rock-salt tantalum(IV) carbide (001), 6.7-Å-thick slab
functional: PBEsol
work function: 3.6 eV
lab value: work function = 4.3 eV ((001) face, experiment quoted from Aizawa)

CsCl-type potassium iodide (110), 15.4-Å-thick slab
functional: PBE+SOC
remark: doubtful: it includes the strain energy of another functional's geometry
specific surface energy: 0.2 J/m2
lab value: KI (Fm-3m): surface energy = 0.139 J/m² ((001) face, extrapolated to 0 K, cleavage or contact angle)

NiAs-type manganese monoselenide (P6_3/mmc, hexagonal), substitutional Au impurity at the Mn site (AuMn), substitution level 1/18
functional: LDA
remark: doubtful: it includes the strain energy of another functional's geometry
substitution energy E_sub: 1.2 eV

gallium aluminum nitride GaAl2N3 (P3m1, trigonal), substitutional Cd impurity at the Ga site (CdGa), substitution level 1/4
functional: PBEsol
largest single-site spin moment (m_max): 0.211 Bohr magnetons